First-principles data

[r²SCAN] K3NaW2O8 (space group C2/c) (remark: without LO-TO splitting): highest-frequency Γ mode without LO–TO splitting = 951 cm-1
[r²SCAN] GaCdAsS (space group R3m, #160) (remark: without LO-TO splitting): highest-frequency Γ mode without LO–TO splitting = 312 cm-1
[r²SCAN] Ga2Sr5N4 (space group Cmce, #64) (remark: without LO-TO splitting): highest-frequency Γ mode without LO–TO splitting = 531 cm-1
[r²SCAN] Rh4InLiO8 (space group F-43m, #216) (remark: without LO-TO splitting): highest-frequency Γ mode without LO–TO splitting = 626 cm-1
[r²SCAN] Cs3Ba4C3O9F5 (space group P6_3mc, #186) (remark: has imaginary modes; without LO-TO splitting): highest-frequency Γ mode without LO–TO splitting = 1449 cm-1
[r²SCAN+U] CrAl3Zn2O8 (space group R-3m, #166) (remark: without LO-TO splitting): highest-frequency Γ mode without LO–TO splitting = 752 cm-1
[r²SCAN] Zr9Co7In14 (space group Fm-3m) (remark: without LO-TO splitting): highest-frequency Γ mode without LO–TO splitting = 234 cm-1
[r²SCAN+rVV10] tin diselenide (SnSe2) (space group R-3m, #166) (remark: without LO-TO splitting): highest-frequency Γ mode without LO–TO splitting = 252 cm-1
[r²SCAN+rVV10] HfIn3Y3Se8 (space group R-3m, #166) (remark: without LO-TO splitting): highest-frequency Γ mode without LO–TO splitting = 210 cm-1
[r²SCAN] ZnMg6CaO8 (space group P4/mmm, #123) (remark: without LO-TO splitting): highest-frequency Γ mode without LO–TO splitting = 639 cm-1
[r²SCAN] ZnAgF5 (space group P-1, #2) (remark: without LO-TO splitting): highest-frequency Γ mode without LO–TO splitting = 590 cm-1
[r²SCAN] PaPtMnO6 (space group C2/c, #15) (remark: without LO-TO splitting): highest-frequency Γ mode without LO–TO splitting = 637 cm-1
[r²SCAN] AlCo4CuSe8 (space group F-43m, #216) (remark: without LO-TO splitting): highest-frequency Γ mode without LO–TO splitting = 354 cm-1
[r²SCAN+U] SnMnZnO4 (space group P4_122, #91) (remark: without LO-TO splitting): highest-frequency Γ mode without LO–TO splitting = 649 cm-1
[r²SCAN] UPbBa2O6 (space group Fm-3m, #225) (remark: has imaginary modes; without LO-TO splitting): highest-frequency Γ mode without LO–TO splitting = 727 cm-1
[r²SCAN+rVV10] titanium disulfide (TiS2) (space group P6_3mc, #186) (remark: without LO-TO splitting): highest-frequency Γ mode without LO–TO splitting = 400 cm-1
[r²SCAN] gallium fluoride (GaF3) (space group Cmcm, #63) (remark: without LO-TO splitting): highest-frequency Γ mode without LO–TO splitting = 656 cm-1
[r²SCAN+U] MnCa3O4 (space group C2/m, #12) (remark: without LO-TO splitting): highest-frequency Γ mode without LO–TO splitting = 495 cm-1
[r²SCAN] AlTlO2 (space group Fd-3m, #227) (remark: has imaginary modes; without LO-TO splitting): highest-frequency Γ mode without LO–TO splitting = 964 cm-1
[r²SCAN] MoP (space group P-6m2) (remark: without LO-TO splitting): highest-frequency Γ mode without LO–TO splitting = 409 cm-1; vs experimental value: highest zone-centre phonon = 409 cm⁻¹ (single crystal, Raman at room temperature)
[r²SCAN] HfY3Li3S8 (space group R-3m, #166) (remark: without LO-TO splitting): highest-frequency Γ mode without LO–TO splitting = 319 cm-1
[r²SCAN] KSbP2O8 (space group R-3, #148) (remark: without LO-TO splitting): highest-frequency Γ mode without LO–TO splitting = 1287 cm-1
[r²SCAN] Ba3SrSi8O8N8 (space group P1) (remark: without LO-TO splitting): highest-frequency Γ mode without LO–TO splitting = 1085 cm-1
[r²SCAN+rVV10] Ga2SrTe4 (space group Cccm, #66) (remark: without LO-TO splitting): highest-frequency Γ mode without LO–TO splitting = 240 cm-1
[r²SCAN] RhPtAgO4 (space group Imma, #74) (remark: without LO-TO splitting): highest-frequency Γ mode without LO–TO splitting = 625 cm-1
[r²SCAN] Zr2ON2 (space group I4/mmm) (remark: without LO-TO splitting): highest-frequency Γ mode without LO–TO splitting = 753 cm-1
[r²SCAN] Cr3AlMn2S8 (space group R-3m, #166) (remark: without LO-TO splitting): highest-frequency Γ mode without LO–TO splitting = 386 cm-1
[r²SCAN] Hf5Si3 (space group P63/mcm) (remark: without LO-TO splitting): highest-frequency Γ mode without LO–TO splitting = 376 cm-1
[r²SCAN+U] Fe2SrBa3O9 (space group P-3m1, #164) (remark: has imaginary modes; without LO-TO splitting): highest-frequency Γ mode without LO–TO splitting = 683 cm-1
[r²SCAN] monoclinic praseodymium scandium borate (remark: without LO-TO splitting): highest-frequency Γ mode without LO–TO splitting = 1355 cm-1
[r²SCAN+rVV10] ordered Hg0.75Cd0.25Te (space group Pmn2_1, #31) (remark: without LO-TO splitting): highest-frequency Γ mode without LO–TO splitting = 152 cm-1
[r²SCAN] magnesium germanium phosphide (MgGeP2) (space group P-4m2, #115) (remark: without LO-TO splitting): highest-frequency Γ mode without LO–TO splitting = 391 cm-1